Calculated properties

crystal	symmetry	system	expt.	method	remark	result
rock-salt zinc sulfide	-	-	ZnS (10-layer polytype, P63mc): volume 19.76 Å³/atom (diffraction)	HSE06	-	volume per atom 16.3 Å³/atom
SiGe3	R3m, no. 160	-	-	r²SCAN	-	volume per atom 22.0 Å³/atom
Ba2Ca2Cu4BiSb3	Cm	-	-	GGA-PBEsol	-	theoretical density 6.441 g/cm³; average nearest-neighbor distance ⟨d_NN⟩ 2.840 Å; unit-cell edge length a 18.96 Å; lattice constant b 4.516 Å; c lattice constant 7.822 Å; β (conventional cell) 114.4 deg
Cu5Ge	R32, no. 155	-	-	RPA@PBEsol	doubtful: it includes the strain energy of another functional's geometry	formation enthalpy -0.02 eV/atom
InGa3Al2N6	C222, no. 21	under biaxial strain of -2% in the (001) plane	-	GW (G0W0 from PBEsol)	-	calculated minimum direct band gap 3.015 eV
B2AsSb	R3m, no. 160	-	-	PET-MAD-S 1.6 (machine-learned potential)	-	bulk elastic modulus 118 GPa
K2AgAuSe2	P-6m2	-	-	r²SCAN	-	calculated band gap 0.00 eV
SnZnSeTe	Cc, no. 9	-	-	PET-OMAD-S (machine-learned potential)	-	VRH shear modulus G 15.52 GPa; E_Hill 40.24 GPa; Poisson's ratio (Hill) 0.296; v_L (polycrystal) 2.986 km/s; transverse acoustic velocity v_T in polycrystalline form 1.606 km/s; elastic-constant Debye temperature T_D 178.0 K
L12 Pd3Sn	Pm-3m	-3% biaxial strain in the (001) plane	unstrained Pd3Sn (Pm-3m): volume 15.71 Å³/atom (diffraction)	PET-OMat-S (machine-learned potential)	-	volume per atom 16.0 Å³/atom
Ge2MgSSe2	P-3m1, no. 164	-	-	GGA-PBEsol	-	bulk elastic modulus 68 GPa
Cu2ZrSe2Te	Imm2, no. 44	-	-	LDA	doubtful	average electron effective mass 1.39 mₑ
Fe4Pd3	I4/mmm, no. 139	-	-	EAM (force field)	-	bulk elastic modulus 154 GPa